{"compound": "AlGa5P6", "space_group": "Cm, no. 8", "method": "HSE06@PBE", "calculated E_g (direct) [eV]": 2.434}
{"compound": "Cr2KNaSe4", "space_group": "C2/m, no. 12", "system": "FM ordering", "method": "SCAN", "magnetization M [μB/atom]": 0.8}
{"compound": "GaLaO6Y2", "space_group": "P3m1, no. 156", "method": "PBEsol", "average volume per atom [Å³ per atom]": 13}
{"compound": "AlB4GaN6", "space_group": "Pm, no. 6", "system": "under biaxial strain of -3% in the (001) plane", "method": "PBEsol", "ΔE vs. the undeformed cell [meV per atom]": 30.36, "half-trace of the in-plane stress tensor (compression negative) [GPa]": -22.56}
{"compound": "MgW", "space_group": "Cmmm, no. 65", "system": "under biaxial strain of -1.5% in the (001) plane", "method": "PET-OMAD-S (machine-learned potential)", "remark": "without LO-TO splitting", "highest Γ-point phonon frequency [cm^-1]": 292}
{"compound": "CCaFKO3", "space_group": "P-6m2, no. 187", "system": "under biaxial strain of +2% in the (0001) plane", "method": "HSE06@PBE", "calculated E_g (direct) [eV]": 6.125}
{"compound": "MgO2Zn", "space_group": "R-3m, no. 166", "system": "-1% uniaxial deformation along [11-20]", "method": "PBEsol", "low-frequency dielectric constant": 16}
{"compound": "MnRu3B2C2", "space_group": "P-6m2", "method": "SevenNet-l3i5 (machine-learned potential)", "isotropic shear modulus μ (Hill approximation) [GPa]": 26.53, "modulus of elasticity (Hill average) [GPa]": 77.01, "elastic modulus C11 [GPa]": 284.8, "elastic modulus C12 [GPa]": 252.2, "elastic modulus C13 [GPa]": 244.0, "elastic modulus C33 [GPa]": 334.7}
{"compound": "wurtzite SZn", "method": "PBEsol+D3", "average volume per atom [Å³ per atom]": 19, "experimental value": "volume 19.81 Å³/atom (diffraction)"}
{"compound": "Fe4O7Si", "space_group": "P3, no. 143", "method": "PBE+U", "average volume per atom [Å³ per atom]": 11}
{"compound": "As2BaCuFe", "space_group": "F222, no. 22", "system": "lattice fixed to that of BaAgFeAs2", "method": "PBE", "magnetization M [μB/atom]": 0.0}
{"compound": "S3SeZr2", "space_group": "P3m1, no. 156", "method": "PET-OMAD-S+D3(BJ) (machine-learned potential)", "remark": "without LO-TO splitting", "highest Γ-point phonon frequency [cm^-1]": 349}
{"compound": "BaO6PbZr2", "space_group": "P4/mmm, no. 123", "method": "HSE06@PBE", "calculated E_g (direct) [eV]": 5.000}
{"compound": "Ag3NbSe4", "space_group": "Imm2, no. 44", "method": "PET-OMAD-S (machine-learned potential)", "isotropic shear modulus μ (Hill approximation) [GPa]": 8.78, "modulus of elasticity (Hill average) [GPa]": 23.04, "maximum zone-centre vibrational frequency of the computational cell [cm^-1]": 313.9, "relative energy vs. P-43m ordering [meV per atom]": 150.1, "Poisson's ratio (Voigt–Reuss–Hill average)": 0.313, "polycrystalline longitudinal sound velocity [km/s]": 2.330}
{"compound": "cubic Laves phase Al2La", "space_group": "Fd-3m, no. 227", "method": "rSCAN", "average volume per atom [Å³ per atom]": 22}
{"compound": "Si5Sn3", "space_group": "Cm, no. 8", "method": "LDA", "average volume per atom [Å³ per atom]": 24}
{"compound": "AuFe2GeSr", "space_group": "P4/nmm, no. 129", "method": "PBE", "magnetization M [μB/atom]": 0.0}
{"compound": "Ag5CuSn2", "space_group": "Pmm2", "system": "-1.5% uniaxial strain along [100]", "method": "PBE+D3(BJ)", "D(E) averaged from about 0.2 eV below to about 0.2 eV above E_F [states/eV per atom]": 0.281}
{"compound": "TaNbB2", "space_group": "Amm2", "system": "+2% uniaxial strain along [100]", "method": "PET-MAD-S 1.6 (machine-learned potential)", "ΔE vs. the undeformed cell [meV per atom]": 6.018, "longitudinal stress in uniaxial tension (+) or compression (−) [GPa]": 8.405}
{"compound": "IIn", "space_group": "Cmcm, no. 63", "method": "PBE", "calculated E_gap [eV]": 1.2}
{"compound": "Au2KRb", "space_group": "Fm-3m, no. 225", "system": "-2.4% (001) biaxial strain, out-of-plane dimension fixed", "method": "PBE", "nearest-neighbor distance averaged over all atoms [Å]": 3.505, "distance from potassium to the closest atom in its first coordination shell [Å]": 3.505, "longest center-to-vertex distance in the K coordination polyhedron [Å]": 3.505}
{"compound": "half-Heusler LuNiSb", "space_group": "F-43m", "system": "+3.6% biaxial strain in the (111) plane", "method": "MACE-MPA-0 (machine-learned potential)", "softest optical mode frequency at q = 0 (negative if unstable) [cm^-1]": 139.9}
{"compound": "S5SeW3", "space_group": "Cm, no. 8", "method": "GFN1-xTB (tight binding)", "calculated E_gap [eV]": 1.7}
{"compound": "rutile HfO2", "method": "PBEsol", "elastic modulus C33 [GPa]": 482.1, "elastic modulus C44 [GPa]": 105.4}
{"compound": "CdMgS2", "space_group": "R-3m, no. 166", "system": "-1.6% uniaxial deformation along [11-20]", "method": "PBE", "softest optical mode frequency at q = 0 (negative if unstable) [cm^-1]": 105.8, "relative permittivity ε_r (electronic contribution, averaged over directions)": 6.878, "isotropically averaged refractive index n(λ → ∞)": 2.623}
{"compound": "IY", "space_group": "P-3m1, no. 164", "method": "r²SCAN+D3(BJ)", "average volume per atom [Å³ per atom]": 36}
{"compound": "PtTe", "space_group": "R-3m, no. 166", "method": "r²SCAN", "D(E) averaged from about 0.2 eV below to about 0.2 eV above E_F [states/eV per atom]": 0.461, "average electron speed at the Fermi level [10⁵ m/s]": 8.075}
{"compound": "ilmenite-type GeMnO3", "system": "at p = 5 GPa", "method": "PBEsol", "magnetization M [μB/atom]": 0.0}
{"compound": "CoNiPt", "space_group": "P3m1, no. 156", "method": "r²SCAN", "calculated E_gap [eV]": 0.0}
{"compound": "Be3La2P4", "space_group": "P-6m2, no. 187", "system": "under biaxial strain of -0.75% in the (0001) plane", "method": "AM05", "softest optical mode frequency at q = 0 (negative if unstable) [cm^-1]": -43.02}
{"compound": "NiPd3Pt4Si8", "space_group": "Pm, no. 6", "system": "under biaxial strain of +2% in the (001) plane", "method": "MACE-MPA-0 (machine-learned potential)", "average volume per atom [Å³ per atom]": 15}
{"compound": "In2SSe2", "space_group": "P-3m1, no. 164", "system": "under biaxial strain of -2% in the (0001) plane", "method": "HSE06", "calculated E_gap [eV]": 0.5}